First-principles data

* SrMg2H6 in P4/mmm, at a pressure of 12 GPa: DFT-HSE06 computed minimum direct band gap 3.657 eV
* AlBP2 in P3m1, at a pressure of 5 GPa: LC-ωPBE computed minimum direct band gap 7.304 eV
* rocksalt BaO, (001) biaxial strain, ε = +0.5%: DFT-HSE06 computed minimum direct band gap 3.241 eV [measured: unstrained BaO (NaCl type, Fm-3m): smallest direct gap = 3.98 eV (single crystal, 2 K, direct gap at X point)]
* Pb6MgSe7 in I4/mmm, on the lattice of Pb6CdSe7: optB88-vdW computed minimum direct band gap 0.678 eV
* alpha-cristobalite SiO2 in P41212, -1% biaxial strain in the (110) plane: DFT-HSE06 computed minimum direct band gap 7.442 eV, strain energy per atom 0.438 meV per atom, direction-averaged in-plane stress σ_ip (positive for tension) -0.469 GPa [measured: unstrained SiO2 (P42/mnm): optical gap = 8.75 eV (single crystal, 290 K, optical absorption threshold)]
* Ba3Al2WO9 in P-3m1: HISS+SOC computed minimum direct band gap 4.412 eV
* Co4P4SeS3 in R3, (10-10) biaxial strain, ε = +1.2%: DSH computed minimum direct band gap 2.420 eV
* LaCuSnS3 in P21/m, (001) biaxial strain, ε = -1%: DFT-PBEsol computed minimum direct band gap 1.504 eV
* Mg2ZrS3O in Cm: HSE12s computed minimum direct band gap 3.377 eV
* GeSi11 in P-4m2: DFT-HSE06 computed minimum direct band gap 1.250 eV
* CdBe4S2Se3 in Imm2: PBE0-1/3 computed minimum direct band gap 4.427 eV
* InGa2AlP4 in P3m1: GW (G₀W₀@HSE06) computed minimum direct band gap 2.212 eV
* Bi6S2Se2Te5 in C2/m: vdW-DF-cx computed minimum direct band gap 0.555 eV
* Al2Si2O7 in C2/m: DD-r2SCANH computed minimum direct band gap 9.483 eV
* rutile SnO2 in P42/mnm, (100) biaxial strain, ε = +0.75%: ωB97X computed minimum direct band gap 7.723 eV [measured: unstrained SnO2 (P42/mnm): band gap = 3.6 eV (0 K)]
* BaGa2Te4 in Cccm: DD-PBE0 computed minimum direct band gap 1.473 eV
* GaSF in R3m, at a pressure of 4 GPa: HSE06+D3 computed minimum direct band gap 4.812 eV
* CsRbAu2O4 in Amm2, at 2 GPa: DFT-PBEsol computed minimum direct band gap 1.903 eV
* MgNbVO2F8 in Cm, +3.6% uniaxial deformation along [100], cell otherwise fixed: DD-PBE0 computed minimum direct band gap 7.738 eV
* YAlF6 in Fm-3m: DFT (LDA) computed minimum direct band gap 7.257 eV
* rhombohedral WS2, shear strain of +3% between the [1-100] and [11-20] directions: DFT (LDA) computed minimum direct band gap 1.907 eV [measured: unstrained WS2 (3R, R3m): smallest direct gap = 2.06 eV (77 K, A exciton transition energy, exciton binding not added)]
* BaMgAsBr in P4/nmm: DFT-HSE06 computed minimum direct band gap 2.002 eV
* ZrTi2Ni3Si3 in P3m1, +3% biaxial strain in the (0001) plane, other dimensions held: MS2 computed minimum direct band gap 1.030 eV
* In6P5As in P-4m2: DFT-HSE06 computed minimum direct band gap 1.189 eV